DFT results

Calculations on the (221) surface of Nb6AlSn (Pm-3) with r2SCAN yield a γ_surf of 2.06 J m⁻².
With r2SCAN, we obtain for Y3ThP4 (Cmmm) a magnetization M of 0.00 μB per atom.
Calculations on CuAlGeS4 (I-4) (gap: HSE06) with the Bethe-Salpeter equation (on r²SCAN's bands) yield a lowest singlet exciton binding energy from the Bethe–Salpeter equation of 0.373 eV, an energy of the first bright exciton relative to the lowest singlet exciton of 116 meV, an offset above S1 of the lowest singlet exciton that is not optically dark of 45 meV, a total oscillator strength of the lowest bright exciton of 1.00 per nm³, an oscillator strength f of the lowest-energy bright exciton, maximized over light polarization of 3.0 per nm³ and a singlet–triplet energy gap ΔEST of 75.2 meV.
Calculations on SbSiTe3 (R-3) (temperature: 600, bands: hse06, doping: 19) with Boltzmann transport at a constant relaxation time (r²SCAN's bands fitted to HSE06's, with spin-orbit coupling) yield a Seebeck coefficient at 600 K and an electron concentration of 10¹⁹ cm⁻³ in the constant relaxation time approximation of -222 μV K⁻¹, a conductivity effective mass m*c for 10¹⁹ cm⁻³ n-type doping at 600 K of 0.22 m₀, a complexity factor at 600 K under 10¹⁹ cm⁻³ electron doping of 1.4, an n-type PF_max (600 K, τ = 10 fs) of 29.2 μW/(cm K²), a maximum n-type power factor along the best axis at 600 K (τ = 10 fs) of 34.4 μW/(cm K²) and an n-type PF_best/PF_worst at 600 K and the optimal doping for the best axis of 1.3.
Calculations on K2Ga4O7 (P-31m) with PBE0 yield a magnetization M of 0.00 μB per atom.
With HSE06, we obtain for Ba3Co(CN)3 (P6_3/m) a theoretical minimum direct band gap of 1.75 eV.
With r2SCAN, we obtain for Zr3InC4 (Pm-3m) a volumetric mass density of 6.83 g cm⁻³, an energy relative to competing phases of 462 meV per atom, an E_coh of 6.53 eV per atom and a density of states at the Fermi energy of 0.24 per eV per atom.
Calculations on SrRhBi2(112) surface (Cmcm) with r²SCAN+rVV10 yield a work function of 3.58 eV.
Calculations on CuMg2GaS4 (Pmn21) with B3LYP yield a magnetization M of 0.00 μB per atom.
Calculations on ordered CaSiAs0.5P1.5 (C2) with r2SCAN yield a magnetization M of 0.00 μB per atom.
Calculations on La2SbS5 (Pbam) (temperature: 300) with HSE06 yield a lattice thermal conductivity along the most conductive direction at 300 K from the Boltzmann transport equation with HSE06 of 2.48 W/(m·K), an average isotopically pure lattice thermal conductivity at 300 K (BTE, HSE06) of 1.71 W/(m·K), a 4ph share of the total scattering rate of heat-carrying phonons at 300 K (HSE06 phonon BTE) of 9.5 %, a thermal-conductivity-weighted median phonon mean free path at 300 K from HSE06 BTE calculations of 13.6 nm, a κ_lat (a axis, 300 K, HSE06 BTE) of 1.30 W/(m·K) and a HSE06-BTE κl ∥ b at 300 K of 1.33 W/(m·K).
Calculations on Ti3PdAl4 (P4/mmm) with r2SCAN yield a current spin polarization P (majority minus minority) of 0.00 %, a min. plasma freq. over all directions of 3.70 eV, a plasma frequency maximized over polarization directions of 4.04 eV, a resistivity–MFP product of 13.2 10⁻¹⁶ Ω m², a ρλ figure of merit along the optimum axis of 12.0 10⁻¹⁶ Ω m² and a worst-axis ρλ product of 16.2 10⁻¹⁶ Ω m².
Calculations on ordered In0.75Ga0.25P (P-43m) with G0W0 with spin-orbit coupling yield a theoretical bandgap of 1.65 eV. Measurements on In0.75Ga0.25P (P63mc) find a band gap of 1.6 eV (nanostructure, 10 K, photoluminescence assigned to band-to-band emission).
With r²SCAN+rVV10, we obtain for Sn5Te6 (R-3m) a magnetization M of 0.00 μB per atom.
Calculations on Y5AlTe4 (I4/m) with r²SCAN, with independent particles yield a thin-film extinction coefficient (k) at λ = 365 nm of 1.33 and an index of refraction of the film at 365 nm of 2.50.
With r2SCAN, we obtain for GdNi3(0001) surface (R-3m) a work function of 3.05 eV.